Within DFT (PBE), the neutral Si vacancy in SiGe in Pmma (32-atom host supercell) is found to have a computed energy gap between occupied and unoccupied states of 0.000 eV.
Within HSE06 hybrid DFT, W-site Sb in MoWS2Se2 in P-6m2 (1 of 4 replaced) (remark: doubtful) is found to have a total magnetization of the cell of 0.500 μ_B and a maximum local spin moment of 0.109 μ_B.
the Pb2TeS (11-20) surface in R-3m (film 8.7 angstroms in thickness) was studied in optB88-vdW, where its computed minimum vertical band gap equals 1.286 eV.
A (110) film of CeTe (about 8 Å thick, with Bi for the outermost Ce) was studied in DFT-LDA (remark: doubtful), where its D(E) averaged from about 0.2 eV below to about 0.2 eV above EF equals 1.244 states/eV per atom and its degree of spin polarisation around EF equals 56.31 %.
Within DFT (PBE), a (110)-cut slab of SiS2 (thickness ~10 Å, O replacing the outermost S atoms) is found to have a conduction band minimum below the vacuum level of 4.40 eV.
the rutile RuO2 (100) surface (film 11.2 angstroms in thickness) was studied in WC, where its computed band gap equals 0.00 eV. In experiments on bulk RuO2 (rutile, P42/mnm), the band gap is 0 eV (metallic, no gap).
Within DFT (PBE), GaAuHf in P-6m2 is found to have a computed band gap of 0.00 eV.
AlScN2 in P3m1 was studied in HSE06 hybrid DFT, where its computed band gap equals 4.57 eV.
the RuMoN2 (11-20) surface in P6_3/mmc (film 7.1 angstroms in thickness) was studied in DFT (PBEsol), where its work function φ equals 4.65 eV.
Sb2O5 in C2/c was studied in HSE06@PBE, where its computed largest eigenvalue gap in the neighborhood of the Fermi level equals 2.239 eV and its computed energy gap between occupied and unoccupied states equals 2.239 eV. As measured, Sb2O5 (phase not stated) has a band gap of 3.0 eV (anodic passive film on the metal).
CaMgHf2P4 in P4/mmm was studied in DFT (PBE) (remark: doubtful), where its D(E) averaged from about 0.4 eV below to about 0.4 eV above EF equals 0.272 states/eV per atom.
cubic BAs in F-43m was studied in r²SCAN+rVV10, where its computed band gap equals 1.33 eV. Measurements on BAs (F-43m) find a band gap of 1.82 eV (cubic (zinc blende), single crystal, 300 K, UV-visible absorption).
Within r²SCAN+rVV10, MoSn2Ti2Se10 in C2 is found to have a mean atomic volume of 23.7 Å³/atom.
A neutral Ge vacancy (site 2 of 2) in Ge2PbC3 in P3m1 (24-atom cell, from the pure elements) was studied in r2SCAN meta-GGA, where its E_form equals 3.87 eV.
Neutral Ti on the Mo site (site 1 of 2) in Mo2TiWTe8 in P3m1 (vs. pure elements, 36 atoms/cell) was studied in PET-OMAD-S (machine-learned potential) (remark: doubtful: it includes the strain energy of another functional's geometry), where its E_form equals -1.15 eV.
Within PBE+D4, the (001) surface of AuSb2 in Pa-3 (6.7 Å film) is found to have a work function φ of 4.54 eV.
Within HSE06 hybrid DFT, the MgTe (110) surface in F-43m (film 6.9 angstroms in thickness) is found to have a computed minimum vertical band gap of 3.125 eV. When bulk MgTe (F-43m) is measured, the band gap is 3.6 eV.
NbTa2AsO10 in Amm2 was studied in DFT-LDA, where its mean atomic volume equals 15.4 Å³/atom.
Li-site In in AgLi in R-3m (1 of 16 replaced) was studied in DFT (PBE), where its D(E) averaged from about 0.4 eV below to about 0.4 eV above EF equals 0.333 states/eV per atom.
Within DFT-LDA, the SnMg2Li (010) surface in Cm (film 4.9 angstroms in thickness) is found to have a D(E) averaged from about 0.2 eV below to about 0.2 eV above EF of 0.468 states/eV per atom.
ZnCuO2 in Pmma was studied in DFT (PBEsol), where its mean atomic volume equals 12.7 Å³/atom.
Within DFT-LDA, neutral S on the Se site in a sheet of GeSSe (36-atom host supercell) is found to have a computed energy gap between occupied and unoccupied states of 0.052 eV.
Cr2SeTe in P4mm was studied in DFT (PBEsol) (remark: doubtful: it includes the strain energy of another functional's geometry), where its E_form equals -0.04 eV/atom.
the Al2InP3 (11-20) surface in P3m1 (film 7.9 angstroms in thickness) was studied in PBE+D3, where its ionisation energy equals 5.75 eV.